First-principles data

## Al5Ni2 (C2/m)
DFT-PBEsol results
atomic volume: 14 Å^3/atom

## zinc-blende CdS
DFT-r2SCAN results
atomic volume: 25 Å^3/atom
lab value: volume 24.81 Å³/atom (diffraction)

## MnLaAs (P4/nmm), (1 0 0) face, 4.0 Å thin film
r2SCAN+rVV10 results
net spin moment: 0.3 μ_B/atom

## SnGeO4 (Cmmm), Sb_Sn center, 1 in every 4 substituted
DFT-PBEsol results
remark: doubtful
ΔE_sub: 1.6 eV

## Fe14NiCoN4 (I4/mmm)
DFT-PBE results
atomic volume: 11 Å^3/atom

## Al3In3S2Se4 (Cm)
PBE+D3(BJ) results
ΔH_f: -0.6 eV atom⁻¹

## Pd2CaAs2 (I4/mmm), (1 0 0) face, 8.7 Å thin film
RPBE results
remark: doubtful: it includes the strain energy of another functional's geometry
specific surface energy: 0.6 J/m²

## Al, (0001) thin film, ~12 Å thick, outermost Al replaced by In
DFT (LDA) results
D(E) averaged from about 0.2 eV below to about 0.2 eV above E_F: 0.449 states/eV per atom